DFT results

Task: estimate the LDA result for NiGa2S4 [C2/m] (+1.5% uniaxial strain along [010]).
Answer: total magnetic moment per atom 0.00 μB per atom

Q: What does PBE give for MgHgF₃ [Pm3̄m, No. 221]?
A: The enthalpy of formation is -2.33 eV/atom.

Q: What does optB88-vdW give for a sheet of ZrSSe (+1.5% biaxial strain in its plane)?
A: The ionization potential is 6.18 eV.

Task: estimate the PBE0 result for LiSbTi₂S₆ [R3, No. 146] (+0.75% uniaxial strain along [0001]).
Answer: computed minimum direct energy gap 1.941 eV

Task: estimate the PBEsol result for PtNi₃Ge₄ [P4/mmm, No. 123] (at 15 GPa).
Answer: electronic DOS in a window of about ±0.2 eV centered on the Fermi energy 0.449 states/eV per atom

Q: What does r2SCAN give for AgGaTe₂ [C2/m, No. 12] (on the lattice of AuGaTe2)?
A: The mean nearest-neighbour (NN) spacing is 2.877 angstrom and the average of the 6 shortest interatomic distances from the Ag site is 2.929 angstrom.

Task: estimate the SevenNet-0 (machine-learned potential) result for 2H-Au (remark: without LO-TO splitting).
Answer: highest-frequency Γ mode without LO–TO splitting 110 cm^-1

Task: estimate the SevenNet-l3i5 (machine-learned potential) result for WMo₃Si₈ [C2/m, No. 12] (+1.6% biaxial strain in the (001) plane).
Answer: average volume per atom 13.8 Å³/atom

Task: estimate the rVV10 result for GaB₃N₂P₂ [Pmm2, No. 25] (at 8 GPa).
Answer: conduction-band effective mass 0.42 m0

Q: What does PBE give for C [Fd3̄m, No. 227] (+1% biaxial strain in the (001) plane, other dimensions held)?
A: The mean nearest-neighbour (NN) spacing is 1.558 angstrom, the shortest C–neighbor distance in the first coordination shell is 1.558 angstrom and the maximum first-shell bond length around carbon is 1.558 angstrom.

Q: What does revPBE give for LuIn3 [Pm-3m] (remark: without LO-TO splitting)?
A: The highest-frequency Γ mode without LO–TO splitting is 131 cm^-1.

Task: estimate the HSEsol result for CuInSe2 [P-4m2] (at 1 GPa).
Answer: computed band-gap energy 0.63 eV
Experiment gives CuInSe2 (phase not stated) at ambient pressure a band gap of 1.01 eV (77 K, electroreflectance).

Task: estimate the LDA result for ZrSnS₂Se₂ [P3m1, No. 156] (remark: doubtful: the gap is so narrow that the bands may be inverted).
Answer: conduction-band effective mass 0.38 m0

Q: What does PBE give for SnSi₆C₇ [I4̄m2, No. 119] (-2% biaxial strain in the (001) plane)?
A: The conduction-band effective mass is 0.30 m0.

Task: estimate the PBEsol result for hexagonal Mn₃Ga (remark: not the ground state; doubtful: it includes the strain energy of another functional's geometry).
Answer: enthalpy of formation 0.02 eV/atom

Q: What does PBE give for Sr₄Fe₃Au₆In₁₃ [P6̄m2, No. 187]?
A: The largest local magnetic moment (spin contribution) is 2.350 μ_B.

Task: estimate the HSE06@PBE result for Ga₈Te₂Se₅S [P3m1, No. 156].
Answer: computed band-gap energy 1.02 eV

Q: What does PBEsol give for GaAlNSb [Pmm2, No. 25]?
A: The average volume per atom is 18.2 Å³/atom.

Q: What does r2SCAN give for a two-dimensional (2D) nanosheet of Re₃Se₅Te?
A: The computed band-gap energy is 0.00 eV.

Task: estimate the HSEsol result for SnGe [P6₃mc, No. 186] (at 6 GPa) (remark: doubtful: the step to a band edge, which was taken from another method's bands, may not hold here).
Answer: computed band-gap energy 0.00 eV

Task: estimate the r2SCAN result for La₂FeTiS₆ [Fm3̄m, No. 225].
Answer: average volume per atom 19.6 Å³/atom

Task: estimate the revPBE result for wurtzite InSb (+3.6% uniaxial strain along [11-20]) (remark: without LO-TO splitting).
Answer: highest-frequency Γ mode without LO–TO splitting 158 cm^-1
Measurements on unstrained InSb (F-43m) find a highest zone-centre phonon of 184.8 cm⁻¹.

Q: What does PBEsol give for LaMnZn₂ [P4/mmm, No. 123] (-1% uniaxial strain along [100])?
A: The cell parameter along the c axis is 7.179 angstrom, the calculated density is 7.370 g/cm3, the mean nearest-neighbour (NN) spacing is 2.752 angstrom, the shortest La–neighbor distance in the first coordination shell is 3.164 angstrom, the maximum first-shell bond length around lanthanum is 3.589 angstrom and the average Poisson strain is 0.416 %.

Task: estimate the PBEsol result for NbW3 [Pm-3m] (remark: without LO-TO splitting).
Answer: highest-frequency Γ mode without LO–TO splitting 228 cm^-1

Task: estimate the SevenNet-0 (machine-learned potential) result for YNbO4 [Cmmm] (remark: without LO-TO splitting).
Answer: highest-frequency Γ mode without LO–TO splitting 742 cm^-1
In experiments on YNbO4 (M fergusonite (monoclinic), C2/c), the highest zone-centre phonon is 815 cm⁻¹ (powder, Raman-active modes only, Raman spectroscopy).

Q: What does PBEsol give for Sr₃AsBi [Pm3̄m, No. 221]?
A: The bulk elastic modulus is 31 GPa.

Task: estimate the PBEsol result for Lu₂RhCoC₂ [Pmmm, No. 47] (+1.5% biaxial strain in the (100) plane).
Answer: electronic DOS in a window of about ±0.2 eV centered on the Fermi energy 0.563 states/eV per atom, total energy per atom referenced to zero strain 7.887 meV/atom and average in-plane stress (σ_xx + σ_yy)/2 (tensile > 0) 5.632 GPa

Q: What does SCAN give for delafossite PdCoO₂ [R3̄m, No. 166] (remark: doubtful)?
A: The electronic DOS in a window of about ±0.2 eV centered on the Fermi energy is 0.110 states/eV per atom.

Task: estimate the PBE result for GeSi2O6 [C2] (+3% uniaxial strain along [100], other dimensions held) (remark: without LO-TO splitting).
Answer: highest-frequency Γ mode without LO–TO splitting 1088 cm^-1

Q: What does SevenNet-l3i5+D3(BJ) (machine-learned potential) give for trigonal Te (at 1 GPa) (remark: doubtful: it relaxed to a cell whose proportions differ from the given one's by over 8%)?
A: The average volume per atom is 30.5 Å³/atom.
In experiments on Te (P3121) at ambient pressure, the volume is 34.00 Å³/atom (diffraction).

Task: estimate the PBE result for tetragonal scheelite BiVO₄ (started as C2/c) (remark: without LO-TO splitting).
Answer: highest-frequency Γ mode without LO–TO splitting 790 cm^-1
When BiVO4 (C2/c) is measured, the highest zone-centre phonon is 831 cm⁻¹ (295 K, Raman scattering).

Task: estimate the GFN1-xTB (tight binding) result for Al₃P₂As [P3m1, No. 156].
Answer: single-crystal elastic constant C44 29.86 GPa